Crystal & Space group & System & Method & Remark & Electron affinity (EA) [eV] & measured \\
\hline
alpha-V2O5 & Pmmn & (010) surface, 5.8 Å film & PBEsol & - & 5.05 & V2O5 (Pmmn): electron affinity = 6.46 eV \\
ordered Hf0.75Zr0.25Se2 & P2/m & 2D sheet, 1 layer thick & optB88-vdW & - & 5.24 & - \\
(001)-oriented alpha-cristobalite-like carbon dioxide surface & - & 8.5 Å thick film & r2SCAN+D3(BJ) & - & 3.10 & - \\
InAlSb2 & P3m1 & (11-20) surface, 9.1 Å film & PBE & - & 3.85 & - \\
(10-10)-oriented wurtzite silicon carbide surface & - & H-terminated 8.0 Å slab & PBE & - & 2.03 & - \\
Sb2Se3 & Pnma & sheet, 2 layers & PBE+D3(BJ) & - & 4.23 & Sb2Se3 (Pnma): electron affinity = 4.15 eV \\
PtSTe & P3m1 & 2D sheet, 1 layer thick & LDA & doubtful & 4.16 & - \\
(11-20)-oriented In3NP2 surface & P3m1 & 3.9 Å thick film & HSE06+D3(BJ) & - & 3.46 & - \\
tetragonal copper(I) iodide & - & 2D sheet, 5-layer slab & LDA & - & 2.86 & CuI (F-43m): electron affinity = 3 eV \\
(11-20)-oriented CSi3 surface & P3m1 & 6.8 Å thick film & PBE & - & 4.53 & - \\
1T-tin diselenide & P-3m1 & 2D sheet, 3-layer slab & vdW-DF-cx & - & 5.40 & SnSe2 (P-3m1): electron affinity = 5.18 eV (n-type) \\
(11-20)-oriented Sr2Cl2BrI surface & R3m & 7.2 Å thick film & HSE06@PBE & - & 1.83 & - \\
(001)-oriented zirconium disulfide surface & P21/c & 12.4 Å thick film & HSE06@PBE & - & 3.91 & - \\
(001)-oriented yttrium niobate surface & P2/c & 10.5 Å thick film & SCAN & - & 3.61 & - \\
tetragonal bismuth oxyiodide & - & 2D sheet, 2-layer slab & LDA & - & 5.09 & - \\
(010)-oriented ordered Ga0.75Al0.25N surface & Cm & 4.7 Å thick film & HSE06@PBE & - & 3.54 & - \\
ilmenite NaSbO3 & R-3 & (11-20) surface, 8.0 Å film & LDA & - & 5.22 & - \\
SnSb2Te4 & R-3m & 2D sheet, 2-layer slab & rSCAN & - & 4.29 & - \\
(11-20)-oriented InAl2P2As surface & P3m1 & 6.0 Å thick film & PBE0@PBE & - & 4.41 & - \\
2H-molybdenum ditelluride & - & 2D sheet, 1 layer thick & LDA & - & 3.90 & MoTe2 (P63/mmc): electron affinity = 4.14 eV (film, 5.6 nm, UPS valence edge combined with the Tauc gap) \\
(11-20)-oriented Ge2SiC surface & P3m1 & 5.2 Å thick film & r²SCAN & - & 4.84 & - \\
(100)-oriented ordered GaP0.4As0.6 surface & Imm2 & 3.9 Å thick film & PBEsol+D3(BJ) & - & 3.69 & - \\
1T-HfS2 & P-3m1 & sheet, 1 layer & HSE06@PBE & - & 4.71 & - \\
Al2NP & P3m1 & (11-20) surface, 6.9 Å film & HSE06 & - & 3.34 & - \\